crystal, symmetry, case, method, remark, result, experimental value
In₂SSe, P2₁/m, "two-dimensional (2D) nanosheet, 2L", LDA, -, ionisation energy 5.82 eV, -
WMoGe2Si2, Cm, "(010) surface, 6.6 Å film", PBE, -, work function φ 4.72 eV, -
Sb₂Te₃, R3̄m, -, HSE06+D3(BJ), "doubtful: the step to a band edge, which was taken from another method's bands, may not hold here", calculated VBM–CBM gap 0.00 eV, band gap = 0.3 eV (300 K)
HfO₉Pb₃SnZr, Pm, -, MACE-MPA-0 (machine-learned potential), -, ΔEf -2.29 eV atom⁻¹, -
BCo₃NiY, P6/mmm, -, TPSS, doubtful, spin polarization ratio near the Fermi energy -42.01 %; max. atomic spin moment ms 0.638 μ_B, -
AlGaIn₂O₆, R3, "Pb at the Ga position (PbGa), substitution level 1/4", PBE, -, "a-axis lattice constant 5.334 angstrom; c 14.09 angstrom; doped-site bond distance d_avg, averaged over the 6 nearest neighbours 2.305 angstrom; atomic volume change ΔΩ/Ω0 4.825 %", -
Al₂In₂K₃Na, P4̄m2, -, PBE, doubtful: it includes the strain energy of another functional's geometry, ΔEf 0.13 eV atom⁻¹, -
(001)-oriented CdO surface, Fm3̄m, slab thickness = 4.7 Å, MACE-MPA-0 (machine-learned potential), -, surface formation energy 0.54 J/m², "CdO (Fm-3m): mean surface energy = 0.5 J/m² (rough surface enthalpy from heat of dissolution of powder, heat of solution calorimetry)"
(112̄0)-oriented FeNi surface, P6̄m2, slab thickness = 8.8 Å, PBE, -, density of electronic states g(E) within roughly 0.2 eV on either side of the Fermi level 1.007 states/eV per atom; spin polarization ratio near the Fermi energy -62.19 %; max. atomic spin moment ms 2.983 μ_B, -
MgO₂Zn, P3m1, -, WC, -, calculated VBM–CBM gap 1.75 eV, "MgO2Zn (alloy, P63mc): band gap = 4.5 eV (film)"
(112̄0)-oriented MgSe₂Zn surface, P3m1, slab thickness = 6.1 Å, PBE0@PBE, -, calculated min. direct gap 4.198 eV, -
(100)-oriented rutile GeO₂ surface, -, slab thickness = 11.1 Å, LDA, -, calculated min. direct gap 2.046 eV, "bulk GeO2 (rutile, P42/mnm): band gap = 4.68 eV"